Relaxed structures from a DFT study of Pt on Li's site in LiTaO3 (R3c)

They can include metastable forms and reference structures, such as a clean host or a free molecule. Learned potentials proposed many of the starting structures, and made any amorphous part.

A periodic cell (Li37O114PtTa38, charge +6, atomic moments summing to 2.6 μB), relaxed in r2SCAN:
190
Lattice="7.706 10.3812 4.6005 12.8434 -1.483 -4.6005 -5.1374 11.8642 -4.6005" pbc="T T T"
O 8.365 8.924 -7.468
O 8.62 11.72 -7.478
O 6.027 10.527 -7.431
Li 5.148 8.828 -6.942
Li 10.275 8.879 -6.879
Li 7.708 13.384 -6.87
Ta 2.338 10.341 -6.261
Ta 7.684 10.416 -6.27
Ta 10.284 5.92 -6.148
Ta 10.279 14.872 -6.14
O 4.507 7.497 -5.257
O 12.158 3.001 -5.187
O 9.253 4.598 -5.217
O 6.782 5.728 -5.21
O 11.927 5.713 -5.204
O 9.627 7.447 -5.204
O 1.581 9.037 -5.151
O 6.65 9.128 -5.187
O 11.805 9.079 -5.227
O -0.92 10.243 -5.157
O 9.264 10.161 -5.157
O 4.155 10.266 -5.172
O 1.918 11.878 -5.212
O 7.083 11.898 -5.181
O 12.195 11.927 -5.221
O 4.115 13.504 -5.223
O 9.275 13.538 -5.207
O 6.773 14.616 -5.24
O 11.925 14.643 -5.206
O 9.631 16.397 -5.204
O 11.857 17.942 -5.18
Li 7.713 7.428 -4.653
Li 12.831 7.424 -4.654
Li 10.247 11.866 -4.672
Li 10.236 2.943 -4.594
Li 2.576 7.421 -4.574
Li 5.175 11.907 -4.607
Li 7.706 16.316 -4.611
Li 12.886 16.3 -4.566
Li -0.023 11.908 -4.536
Ta 7.683 4.4 -3.904
Ta 12.849 4.454 -3.853
Ta -0.018 8.881 -3.861
Ta 10.262 8.896 -3.893
Ta 2.541 13.374 -3.889
Ta 7.693 13.404 -3.896
Ta 12.884 13.355 -3.906
Ta 15.479 17.796 -3.867
Ta 10.164 -0.063 -3.83
Ta 5.15 8.831 -3.848
Ta -2.571 13.441 -3.826
Ta 10.261 17.797 -3.838
Li 7.677 19.241 -3.388
Li 7.694 10.39 -3.279
O 10.917 1.495 -2.95
O 13.782 17.591 -2.959
O 8.552 -0.204 -2.918
O 5.751 1.513 -2.898
O 3.571 3.144 -2.942
O 8.703 3.097 -2.938
O 13.868 3.132 -2.922
O 6.049 4.218 -2.907
O 11.201 4.23 -2.911
O 8.36 5.943 -2.91
O 3.203 5.984 -2.939
O 13.507 5.975 -2.91
O 6.124 7.526 -2.906
O 0.993 7.579 -2.901
O 11.271 7.57 -2.91
O -1.659 8.674 -2.896
O 3.477 8.691 -2.929
O 8.605 8.671 -2.922
O 13.77 8.695 -2.928
O 0.605 10.43 -2.9
O 5.766 10.405 -2.913
O 10.913 10.423 -2.915
O 16.028 10.428 -2.927
O -1.615 12.044 -2.931
O 3.544 12 -2.923
O 8.704 12.036 -2.929
O 13.849 12.035 -2.913
O 0.895 13.138 -2.937
O 6.049 13.131 -2.926
O 16.34 13.121 -2.91
O 11.2 13.173 -2.913
O -1.901 14.905 -2.904
O 3.199 14.875 -2.916
O 8.328 14.901 -2.907
O 13.495 14.892 -2.928
O 1.005 16.486 -2.912
O 6.126 16.475 -2.922
O 11.273 16.488 -2.904
O 16.418 16.469 -2.924
O 3.485 17.582 -2.93
O 8.611 17.607 -2.915
O 10.925 19.345 -2.884
Li 10.296 5.899 -2.371
Li 15.362 5.895 -2.287
Li -0.014 6.035 -2.294
Li 2.507 10.345 -2.349
Li 12.845 10.397 -2.335
Li 0.024 14.847 -2.253
Li 5.144 14.824 -2.253
Li 15.425 14.816 -2.277
Li 10.248 14.894 -2.328
Li 7.664 1.485 -2.244
Li 5.114 5.908 -2.241
Ta 0.032 3.174 -1.687
Ta 5.053 11.874 -1.659
Ta 10.283 11.946 -1.708
Ta 5.323 20.586 -1.687
Ta 10.271 2.896 -1.641
Ta 5.097 2.97 -1.582
Ta 7.741 7.308 -1.649
Ta 17.838 7.346 -1.633
Ta 2.548 7.399 -1.582
Ta 12.85 7.42 -1.647
Ta -0.037 11.874 -1.603
Ta 15.418 11.852 -1.588
Ta 2.574 16.338 -1.58
Ta 12.887 16.342 -1.619
Ta 7.674 16.371 -1.564
O 4.028 1.626 -0.659
O 9.606 4.472 -0.66
O 17.101 11.602 -0.652
O 1.949 17.909 -0.658
O 1.709 -0.027 -0.603
O 1.593 2.722 -0.624
O 6.748 2.722 -0.619
O 4.481 4.484 -0.595
O 1.538 6.073 -0.638
O 6.695 6.085 -0.614
O 11.861 6.133 -0.572
O 4.199 7.171 -0.629
O 9.334 7.219 -0.605
O 14.459 7.217 -0.57
O 1.935 8.944 -0.619
O 6.975 8.889 -0.613
O 12.222 8.909 -0.581
O 17.358 8.945 -0.633
O 19.691 10.397 -0.585
O 4.171 10.54 -0.587
O 9.357 10.48 -0.625
O 14.39 10.556 -0.603
O 1.636 11.669 -0.634
O 6.794 11.736 -0.617
O 11.898 11.664 -0.627
O 4.502 13.381 -0.62
O 9.611 13.363 -0.601
O 14.762 13.383 -0.618
O 1.563 15.008 -0.618
O 6.677 15.02 -0.621
O 11.849 14.999 -0.646
O 4.202 16.099 -0.593
O 9.337 16.107 -0.629
O 7.014 17.845 -0.569
O 4.161 19.483 -0.615
O 1.674 20.693 -0.637
Li 5.04 8.825 -0.154
Li 10.353 8.823 -0.218
Li 7.691 13.46 -0.197
Li 15.37 8.91 -0.077
Li 7.646 4.42 0.024
Li 2.575 13.377 0.022
Li 12.848 13.367 0.012
Li 2.561 4.495 0.058
Li 5.135 17.774 0.085
Ta 7.719 10.363 0.251
Ta 10.219 5.798 0.625
Ta 2.53 10.433 0.646
Ta 10.357 14.866 0.63
Ta 5.128 5.925 0.723
Ta 12.782 10.463 0.655
Ta 5.128 14.838 0.716
O 10.908 7.436 1.623
O 3.49 5.742 1.695
O 5.771 7.495 1.683
O 13.759 9.037 1.653
O 3.583 9.087 1.682
O 11.145 10.174 1.705
O 6.156 13.469 1.703
O 8.633 14.638 1.656
O 5.776 16.341 1.702
O 8.566 9.112 1.814
O 6.213 10.275 1.831
O 8.365 11.764 1.815
Li 7.672 7.338 2.292
Li 5.038 11.918 2.254
Li 10.356 11.921 2.251
Pt 7.727 10.385 3.096

A periodic cell (Li15O48PtTa16, charge +1), relaxed in r2SCAN with forces of up to 0.12 eV/Å left:
80
Lattice="5.1374 -8.8982 0 -5.1374 -8.8982 0 -5.1374 -2.9661 -9.201" pbc="T T T"
Li -5.184 -11.844 -9.137
Li -2.51 -7.583 -9.052
Ta -5.171 -14.856 -8.498
Ta -2.555 -10.462 -8.486
Ta -7.717 -10.339 -8.448
Ta -5.206 -5.916 -8.382
O -6.841 -15.052 -7.581
O -4.531 -13.322 -7.557
O -1.93 -8.879 -7.568
O -4.119 -7.26 -7.595
O -4.158 -16.148 -7.515
O -1.702 -15.011 -7.457
O -6.718 -11.708 -7.54
O -4.191 -10.63 -7.53
O -7.037 -8.801 -7.529
O -4.156 -19.471 -7.403
O -1.611 -11.718 -7.419
O -4.497 -4.52 -7.285
Li -2.627 -13.326 -6.859
Li -5.11 -8.924 -6.893
Li -0.03 -8.909 -6.936
Li -2.566 -4.482 -6.82
Ta -2.583 -16.326 -6.184
Ta -5.162 -11.889 -6.195
Ta -0.001 -11.865 -6.16
Ta -2.58 -7.419 -6.211
O -5.796 -10.338 -5.277
O -3.629 -8.719 -5.315
O -0.908 -7.606 -5.278
O -3.569 -17.672 -5.228
O -3.24 -14.815 -5.181
O -6.166 -13.201 -5.222
O -3.516 -12.136 -5.241
O -0.693 -10.322 -5.215
O -6.081 -7.621 -5.218
O -3.18 -5.904 -5.213
O -1.004 -13.174 -5.135
O -3.516 -3.164 -5.131
Li -2.664 -10.389 -4.81
Li -7.682 -10.397 -4.641
Li -5.111 -5.944 -4.573
Li -0.023 -5.914 -4.532
Ta 0.008 -8.853 -3.974
Ta -2.571 -13.413 -3.895
Ta -5.167 -8.911 -3.9
Ta -2.562 -4.456 -3.869
O -4.033 -10.271 -3.176
O -1.706 -18.062 -2.989
O -1.659 -9.011 -2.985
O -4.491 -7.374 -2.972
O -1.591 -14.716 -2.885
O 0.923 -13.621 -2.897
O -4.203 -13.522 -2.893
O -1.916 -11.861 -2.858
O 0.888 -10.238 -2.937
O 0.627 -7.353 -2.945
O -1.538 -5.746 -2.881
O -1.935 -2.927 -2.885
Li -0.013 -11.954 -2.295
Li -5.136 -11.885 -2.327
Li 2.522 -7.444 -2.307
Li -2.56 -7.347 -2.303
Ta -2.46 -10.321 -1.804
Ta 2.396 -10.386 -1.661
Ta 0.006 -14.86 -1.586
Ta 0.048 -5.92 -1.55
O -3.029 -8.604 -0.804
O 1.447 -11.748 -0.698
O -3.896 -11.14 -0.663
O 1.869 -8.822 -0.675
O 1.735 -6.168 -0.651
O -0.846 -16.387 -0.62
O -0.699 -13.379 -0.613
O -0.995 -10.608 -0.642
Pt -4.903 -9.312 -0.627
O -3.515 -6.086 -0.572
O -0.559 -4.346 -0.608
O -0.935 -7.177 -0.535
O 3.868 -10.619 -0.413
Li 2.566 -13.325 -0.028

A periodic cell (Li37O114PtTa38, charge +4, atomic moments summing to 0.9 μB), relaxed in r2SCAN with forces of up to 0.14 eV/Å left:
190
Lattice="7.706 10.3812 4.6005 12.8434 -1.483 -4.6005 -5.1374 11.8642 -4.6005" pbc="T T T"
Pt 7.694 10.396 -8.923
O 8.358 9.015 -7.64
O 6.168 10.51 -7.623
O 8.579 11.619 -7.639
Li 5.109 8.873 -6.893
Li 10.307 8.897 -6.89
Li 7.695 13.387 -6.871
Ta 10.303 5.944 -6.175
Ta 2.557 10.345 -6.169
Ta 10.255 14.843 -6.177
Ta 7.695 10.373 -6.029
O 9.622 7.489 -5.259
O 4.243 10.168 -5.265
O 9.251 13.484 -5.263
O 12.202 2.984 -5.233
O 9.274 4.62 -5.23
O 6.797 5.721 -5.238
O 11.926 5.724 -5.223
O 4.503 7.472 -5.242
O 6.731 9.016 -5.215
O 1.566 9.05 -5.216
O 11.829 9.063 -5.24
O -0.936 10.184 -5.226
O 9.364 10.213 -5.226
O 1.933 11.904 -5.225
O 7.018 11.9 -5.219
O 12.206 11.92 -5.235
O 4.127 13.504 -5.239
O 6.792 14.607 -5.245
O 11.915 14.614 -5.232
O 9.636 16.361 -5.22
O 11.865 17.978 -5.223
Li 10.298 3.01 -4.603
Li 2.565 7.41 -4.569
Li 12.85 7.414 -4.569
Li 0.044 11.82 -4.596
Li 7.704 16.317 -4.572
Li 12.792 16.301 -4.601
Li 7.721 7.384 -4.537
Li 5.105 11.868 -4.544
Li 10.294 11.887 -4.549
Ta -2.4 13.405 -3.977
Ta 15.401 17.633 -3.97
Ta 10.105 0.092 -3.944
Ta 7.745 4.449 -3.902
Ta 12.848 4.442 -3.877
Ta -0.007 8.899 -3.872
Ta 5.106 8.889 -3.864
Ta 10.296 8.877 -3.867
Ta 2.556 13.319 -3.899
Ta 7.715 13.375 -3.866
Ta 12.832 13.375 -3.9
Ta 10.276 17.801 -3.876
O 10.945 1.493 -2.953
O 8.598 -0.168 -2.916
O 5.778 1.537 -2.939
O 3.57 3.135 -2.932
O 8.717 3.107 -2.944
O 13.863 3.115 -2.939
O 11.193 4.217 -2.945
O 6.061 4.253 -2.934
O 3.225 5.997 -2.941
O 8.351 5.975 -2.931
O 13.484 5.965 -2.924
O 0.998 7.587 -2.92
O 6.137 7.582 -2.928
O 11.281 7.559 -2.929
O -1.666 8.687 -2.938
O 3.473 8.699 -2.926
O 8.632 8.686 -2.937
O 13.753 8.684 -2.936
O 0.632 10.441 -2.939
O 5.774 10.429 -2.942
O 10.917 10.425 -2.935
O 16.044 10.43 -2.94
O -1.588 12.024 -2.941
O 3.57 12.027 -2.933
O 8.715 12.032 -2.938
O 13.843 12.024 -2.929
O 0.908 13.144 -2.942
O 6.065 13.142 -2.931
O 11.204 13.144 -2.933
O 16.34 13.133 -2.933
O -1.913 14.863 -2.927
O 3.22 14.874 -2.93
O 8.364 14.888 -2.93
O 13.502 14.895 -2.947
O 1.01 16.478 -2.932
O 6.155 16.467 -2.931
O 11.301 16.485 -2.94
O 16.398 16.467 -2.924
O 3.496 17.583 -2.935
O 8.64 17.595 -2.921
O 13.784 17.619 -2.941
O 10.92 19.354 -2.945
Li 10.279 5.92 -2.284
Li 15.383 5.916 -2.283
Li -0.001 5.995 -2.289
Li 5.148 5.967 -2.269
Li 2.559 10.384 -2.288
Li 7.706 10.383 -2.272
Li 12.818 10.368 -2.274
Li 5.163 14.812 -2.277
Li 10.284 14.84 -2.302
Li 7.724 19.262 -2.285
Li 7.672 1.506 -2.235
Li 0.022 14.844 -2.248
Li 15.416 14.801 -2.249
Ta 0.102 3.095 -1.726
Ta 17.888 7.426 -1.674
Ta 5.172 20.686 -1.657
Ta 10.282 2.945 -1.595
Ta 5.181 3.026 -1.645
Ta 2.563 7.406 -1.575
Ta 7.71 7.42 -1.586
Ta 12.853 7.41 -1.576
Ta -0.023 11.872 -1.595
Ta 5.141 11.862 -1.588
Ta 10.279 11.865 -1.59
Ta 15.351 11.869 -1.637
Ta 2.599 16.255 -1.641
Ta 7.708 16.324 -1.575
Ta 12.88 16.346 -1.608
O 4.143 1.605 -0.674
O 17.101 11.672 -0.674
O 1.891 17.869 -0.669
O 1.813 0.032 -0.646
O 1.644 2.75 -0.626
O 6.779 2.753 -0.639
O 4.492 4.488 -0.619
O 9.636 4.476 -0.634
O 1.552 6.083 -0.639
O 6.691 6.102 -0.63
O 11.842 6.085 -0.63
O 4.208 7.211 -0.613
O 9.354 7.194 -0.628
O 14.505 7.194 -0.641
O 1.922 8.945 -0.627
O 12.208 8.936 -0.618
O 7.069 8.951 -0.633
O 17.364 8.973 -0.639
O 19.686 10.408 -0.627
O 4.127 10.548 -0.626
O 9.273 10.548 -0.635
O 14.428 10.541 -0.62
O 11.929 11.641 -0.635
O 1.638 11.667 -0.635
O 6.787 11.652 -0.643
O 4.511 13.403 -0.629
O 9.65 13.405 -0.631
O 14.784 13.392 -0.638
O 1.566 15.003 -0.636
O 6.715 14.999 -0.614
O 11.874 14.994 -0.641
O 4.211 16.114 -0.618
O 9.37 16.112 -0.639
O 7.069 17.857 -0.632
O 4.125 19.436 -0.636
O 1.704 20.697 -0.635
Li 7.724 13.331 -0.081
Li 2.567 4.491 0.034
Li 7.693 4.453 -0.009
Li 5.147 8.912 -0.045
Li 10.265 8.896 -0.033
Li 15.373 8.864 0.016
Li 12.866 13.32 -0.014
Li 2.583 13.364 -0.008
Li 5.181 17.78 0.019
Ta 10.366 14.859 0.646
Ta 5.138 5.931 0.717
Ta 10.273 5.888 0.683
Ta 2.524 10.416 0.671
Ta 7.713 10.383 0.701
Ta 12.849 10.379 0.717
Ta 5.139 14.834 0.715
O 8.36 11.935 1.641
O 3.49 5.714 1.677
O 10.921 7.444 1.674
O 5.791 7.472 1.7
O 3.556 9.07 1.681
O 8.717 9.058 1.652
O 13.856 9.059 1.679
O 6.057 10.19 1.662
O 11.198 10.174 1.695
O 6.145 13.496 1.703
O 8.654 14.677 1.656
O 5.774 16.371 1.675
Li 7.728 7.411 2.207
Li 5.097 11.863 2.167
Li 10.282 11.863 2.203

A periodic cell (Li37O114PtTa38, charge +5, atomic moments summing to 1.8 μB), relaxed in r2SCAN with forces of up to 0.15 eV/Å left:
190
Lattice="7.706 10.3812 4.6005 12.8434 -1.483 -4.6005 -5.1374 11.8642 -4.6005" pbc="T T T"
Pt 7.714 10.389 -8.903
O 8.334 9.021 -7.629
O 6.187 10.508 -7.616
O 8.588 11.62 -7.618
Li 5.107 8.875 -6.877
Li 10.318 8.89 -6.851
Li 7.704 13.398 -6.858
Ta 10.298 5.947 -6.16
Ta 2.554 10.346 -6.151
Ta 10.253 14.859 -6.155
Ta 7.692 10.389 -5.997
O 4.242 10.172 -5.252
O 9.249 13.488 -5.257
O 12.207 2.969 -5.217
O 9.27 4.621 -5.218
O 6.798 5.721 -5.227
O 11.921 5.719 -5.209
O 4.507 7.477 -5.231
O 9.619 7.495 -5.249
O 6.731 9.021 -5.2
O 1.559 9.052 -5.207
O 11.82 9.066 -5.234
O -0.948 10.192 -5.218
O 9.363 10.22 -5.207
O 1.927 11.904 -5.21
O 7.006 11.91 -5.197
O 12.203 11.925 -5.226
O 4.123 13.499 -5.23
O 6.79 14.608 -5.235
O 11.913 14.621 -5.214
O 9.633 16.368 -5.202
O 11.867 17.981 -5.206
Li 10.298 3.013 -4.601
Li 2.563 7.418 -4.555
Li 12.845 7.414 -4.559
Li 0.032 11.821 -4.599
Li 7.71 16.319 -4.559
Li 12.783 16.3 -4.592
Li 7.72 7.386 -4.524
Li 5.099 11.87 -4.519
Li 10.296 11.894 -4.534
Ta 15.396 17.615 -3.973
Ta 10.083 0.086 -3.931
Ta 7.747 4.447 -3.888
Ta 12.848 4.441 -3.865
Ta -0.014 8.905 -3.861
Ta 10.296 8.878 -3.85
Ta 2.548 13.313 -3.889
Ta -2.386 13.449 -3.944
Ta 12.83 13.38 -3.888
Ta 10.278 17.807 -3.859
Ta 5.104 8.892 -3.849
Ta 7.715 13.383 -3.848
O 8.586 -0.158 -2.901
O 5.766 1.535 -2.923
O 10.952 1.478 -2.939
O 3.573 3.148 -2.925
O 8.718 3.1 -2.938
O 13.876 3.113 -2.934
O 11.193 4.207 -2.937
O 6.062 4.254 -2.919
O 3.226 6.006 -2.933
O 8.35 5.975 -2.919
O 13.483 5.961 -2.911
O 0.995 7.598 -2.909
O 6.137 7.586 -2.914
O 11.281 7.559 -2.918
O -1.671 8.685 -2.925
O 3.471 8.703 -2.915
O 8.633 8.687 -2.92
O 13.749 8.681 -2.922
O 0.622 10.45 -2.933
O 5.774 10.431 -2.926
O 10.916 10.427 -2.919
O 16.037 10.431 -2.927
O -1.613 12.024 -2.938
O 3.569 12.03 -2.918
O 8.715 12.037 -2.927
O 13.841 12.027 -2.914
O 6.068 13.144 -2.911
O 11.204 13.146 -2.92
O 16.344 13.13 -2.916
O 0.9 13.15 -2.931
O -1.878 14.886 -2.908
O 3.223 14.872 -2.922
O 8.368 14.893 -2.916
O 13.505 14.898 -2.939
O 1.014 16.482 -2.923
O 6.156 16.455 -2.927
O 11.303 16.49 -2.929
O 16.398 16.466 -2.916
O 3.504 17.586 -2.92
O 8.642 17.595 -2.907
O 13.786 17.626 -2.931
O 10.92 19.364 -2.933
Li 10.283 5.916 -2.297
Li 15.378 5.924 -2.271
Li -0.002 6.017 -2.273
Li 5.149 5.975 -2.259
Li 2.553 10.386 -2.28
Li 7.708 10.385 -2.264
Li 12.812 10.369 -2.268
Li 5.166 14.802 -2.263
Li 10.287 14.846 -2.303
Li 7.761 19.244 -2.276
Li 7.659 1.512 -2.217
Li 15.417 14.8 -2.225
Li 0.039 14.853 -2.219
Ta 0.098 3.114 -1.75
Ta 17.89 7.419 -1.667
Ta 5.207 20.618 -1.723
Ta 10.288 2.915 -1.601
Ta 5.178 3.033 -1.635
Ta 2.561 7.411 -1.564
Ta 7.709 7.416 -1.575
Ta 12.851 7.407 -1.564
Ta -0.029 11.875 -1.587
Ta 5.14 11.86 -1.574
Ta 10.279 11.871 -1.58
Ta 15.346 11.871 -1.629
Ta 2.604 16.245 -1.641
Ta 7.705 16.328 -1.563
Ta 12.89 16.356 -1.603
O 4.124 1.607 -0.671
O 17.107 11.669 -0.661
O 1.891 17.867 -0.669
O 1.741 0.001 -0.609
O 1.625 2.712 -0.607
O 6.773 2.749 -0.628
O 4.484 4.49 -0.604
O 9.624 4.459 -0.63
O 1.546 6.085 -0.635
O 6.687 6.101 -0.619
O 11.839 6.075 -0.626
O 4.204 7.212 -0.6
O 9.354 7.186 -0.614
O 14.503 7.194 -0.628
O 1.918 8.947 -0.613
O 7.072 8.947 -0.613
O 12.204 8.932 -0.602
O 17.374 8.973 -0.617
O 19.709 10.353 -0.618
O 14.424 10.542 -0.603
O 4.124 10.551 -0.61
O 9.27 10.554 -0.626
O 6.786 11.649 -0.622
O 11.924 11.64 -0.617
O 1.628 11.668 -0.624
O 4.512 13.403 -0.614
O 9.649 13.409 -0.615
O 14.784 13.393 -0.625
O 1.565 15.005 -0.628
O 6.715 15.001 -0.599
O 11.879 14.996 -0.635
O 4.211 16.113 -0.602
O 9.368 16.118 -0.624
O 7.063 17.862 -0.624
O 4.131 19.461 -0.606
O 1.71 20.696 -0.624
Li 10.255 8.893 -0.089
Li 7.723 13.334 -0.105
Li 7.673 4.444 -0.008
Li 2.56 4.514 0.044
Li 5.142 8.911 -0.047
Li 15.362 8.858 0.024
Li 12.868 13.318 -0.008
Li 2.581 13.364 -0.002
Li 5.186 17.777 0.045
Ta 10.384 14.875 0.64
Ta 10.26 5.835 0.656
Ta 5.133 5.93 0.727
Ta 2.517 10.416 0.682
Ta 7.715 10.379 0.707
Ta 12.854 10.378 0.724
Ta 5.134 14.841 0.722
O 3.49 5.724 1.695
O 10.952 7.41 1.675
O 5.789 7.476 1.71
O 8.726 9.046 1.657
O 3.558 9.079 1.697
O 13.853 9.059 1.693
O 6.067 10.197 1.686
O 11.188 10.177 1.715
O 8.38 11.922 1.667
O 6.15 13.487 1.712
O 8.659 14.69 1.674
O 5.774 16.368 1.691
Li 10.314 11.899 2.142
Li 7.714 7.403 2.192
Li 5.081 11.862 2.159

A periodic cell (Li15O48PtTa16, charge +6, atomic moments summing to 2.7 μB), relaxed in r2SCAN with forces of up to 0.16 eV/Å left:
80
Lattice="5.1374 -8.8982 0 -5.1374 -8.8982 0 -5.1374 -2.9661 -9.201" pbc="T T T"
Li -2.691 -16.268 -9.185
Li -7.659 -16.243 -9.182
Li -5.149 -11.956 -9.186
Pt -0.029 -11.864 -8.874
Ta -5.167 -14.823 -8.462
Ta -7.546 -10.294 -8.508
Ta -2.766 -10.254 -8.504
Ta -5.192 -6.137 -8.511
O -4.282 -19.539 -7.597
O -1.531 -11.706 -7.595
O -4.551 -4.338 -7.604
O -4.129 -16.139 -7.535
O -6.821 -15.06 -7.529
O -1.664 -15.013 -7.513
O -4.541 -13.267 -7.537
O -6.756 -11.702 -7.513
O -4.273 -10.558 -7.497
O -1.931 -8.865 -7.519
O -7.055 -8.835 -7.501
O -4.161 -7.288 -7.51
Li -5.163 -17.731 -6.952
Li -7.684 -13.365 -6.948
Li -2.64 -13.379 -6.922
Li -5.163 -8.888 -6.71
Ta -2.621 -16.31 -6.166
Ta -5.158 -11.881 -6.164
Ta -2.586 -7.391 -6.165
Ta -0.03 -11.854 -5.963
O -3.649 -17.644 -5.24
O -3.254 -14.782 -5.203
O -6.163 -13.191 -5.2
O -0.987 -13.238 -5.168
O -3.493 -12.101 -5.226
O -5.776 -10.335 -5.228
O -0.75 -10.342 -5.162
O -3.613 -8.699 -5.227
O -6.111 -7.64 -5.225
O -0.952 -7.602 -5.193
O -3.227 -5.836 -5.233
O -3.495 -3.095 -5.16
Li -5.167 -14.822 -4.716
Li -2.7 -10.359 -4.681
Li -7.674 -10.295 -4.677
Li -5.129 -6.019 -4.672
Ta -2.628 -13.421 -3.904
Ta -5.171 -8.891 -3.889
Ta -0.078 -8.829 -3.906
Ta -2.521 -4.43 -3.905
O -1.692 -18.015 -2.947
O -1.619 -14.693 -2.859
O -4.254 -13.541 -2.903
O 0.927 -13.503 -2.902
O -1.929 -11.866 -2.908
O -4.136 -10.215 -2.945
O 0.92 -10.208 -2.909
O -1.683 -9.064 -2.855
O 0.628 -7.358 -2.905
O -4.534 -7.34 -2.947
O -1.598 -5.775 -2.903
O -1.915 -2.919 -2.86
Li -2.597 -16.347 -2.422
Li -5.132 -11.833 -2.431
Li -2.636 -7.387 -2.439
Li -0.026 -11.855 -2.22
Ta 0.045 -14.709 -1.719
Ta -2.533 -10.5 -1.728
Ta 2.404 -10.371 -1.724
Ta -0.029 -5.928 -1.677
O -0.882 -16.315 -0.576
O -0.639 -13.318 -0.618
O 1.535 -11.652 -0.619
O -3.665 -11.629 -0.609
O -0.993 -10.603 -0.613
O -3.462 -8.894 -0.583
O 1.995 -8.815 -0.618
O -1.011 -7.285 -0.632
O -3.543 -6.225 -0.609
O 1.632 -6.099 -0.626
O -0.714 -4.396 -0.637
O -0.885 -1.481 -0.58
